{"compound": "Cr5B3", "space_group": "I4/mcm", "system": "-2.4% uniaxial strain along [001]", "method": "PET-OMAD-S (machine-learned potential)", "volume [A^3/atom]": 9, "experiment": "unstrained Cr5B3 (I4/mcm): volume 9.91 Å³/atom (diffraction)"}
{"compound": "Cd6S3SeTe2", "space_group": "P3m1", "method": "Stillinger-Weber (force field)", "volume [A^3/atom]": 28}
{"compound": "WMoSe4", "space_group": "Pmma", "method": "GFN1-xTB (tight binding)", "volume [A^3/atom]": 19}
{"compound": "Sr2ZrSnO6", "space_group": "I4/m", "system": "(100) in-plane biaxial strain of +0.75%", "method": "MACE-MPA-0 (machine-learned potential)", "volume [A^3/atom]": 14}
{"compound": "Ga3AlO6", "space_group": "R-3", "method": "GGA-PBEsol", "volume [A^3/atom]": 9}
{"compound": "NiCuAl2", "space_group": "P4/mmm", "system": "-0.5% biaxial strain in the (100) plane", "method": "MACE-MPA-0 (machine-learned potential)", "volume [A^3/atom]": 12}
{"compound": "spinel Li2MoO4", "method": "PET-OMAD-S (machine-learned potential)", "volume [A^3/atom]": 11, "experiment": "Li2MoO4 (R-3): volume 13.49 Å³/atom (150 K, diffraction)"}
{"compound": "Ba3B2As4", "space_group": "P212121", "system": "under 2 GPa pressure", "method": "r²SCAN", "volume [A^3/atom]": 30}
{"compound": "Ca2CdGe", "space_group": "Fmmm", "method": "PET-OMat-S (machine-learned potential)", "volume [A^3/atom]": 26}
{"compound": "Ta3VO10", "space_group": "Pm", "system": "under 10 GPa pressure", "method": "r²SCAN", "volume [A^3/atom]": 13}
{"compound": "Ca3BaO", "space_group": "Pm-3m", "method": "revPBE+D3(BJ)", "volume [A^3/atom]": 29}
{"compound": "β-CuBr", "space_group": "P63mc", "method": "GFN1-xTB (tight binding)", "volume [A^3/atom]": 25, "experiment": "volume 23.77 Å³/atom (diffraction)"}